formula & symmetry & system & method & remark & result & expt. \\
\hline
ordered ZnS$_{0.25}$Se$_{0.25}$Te$_{0.5}$ & P3m1 & neutral $\mathrm{V_{Te}}$ (site 1 of 2), 32-atom cell, chemical potentials of the pure elements & LAK & doubtful: it includes the strain energy of another functional's geometry & E$_{form}$ 2.97 eV & - \\
Zn$_{5}$HgS$_{6}$ & Pm, No. 6 & - & MS2 & - & volume 20.6 Å³ per atom & - \\
NaCl-type tin antimonide & - & neutral vacant Sn site, supercell of 32 atoms, under antimony-rich conditions & DFT (r2SCAN) & - & E$_{form}$ 1.20 eV & - \\
InGaAsSb & R3m & - & LAK & - & calculated E$_{g}$ 0.26 eV & - \\
AlSb (aluminum antimonide) & F-43m, No. 216 & - & MACE-MPA-0 (machine-learned potential) & - & volume 29.9 Å³ per atom & volume 28.86 Å³/atom (diffraction) \\
LuVS$_{4}$ & I4$_{1}$/amd, No. 141 & - & vdW-DF-C09 & - & ΔE$_{f}$ -1.37 eV atom⁻¹ & - \\
tetragonal lead titanate & - & substitutional N impurity at the O site (1-fold site), N doping level: 8.33% & DFT (PBE) & doubtful & total magnetic moment per cell 0.184 μ_B; largest single-site spin moment (m$_{max}$) 0.074 μ_B & - \\
CaZn$_{2}$As$_{2}$ & P-3m1, No. 164 & - & DFT (PBE) & - & lattice constant a 4.193 angstrom; lattice parameter c 7.034 angstrom; volumetric mass density 4.971 g/cm3; average nearest-neighbour interatomic distance 2.640 angstrom; minimum distance between any two atoms 2.544 angstrom & a = 4.162, c = 7.01 Å (diffraction), density 5.06 g/cm³ (CaAl2Si2 type, X-ray density, X-ray diffraction) \\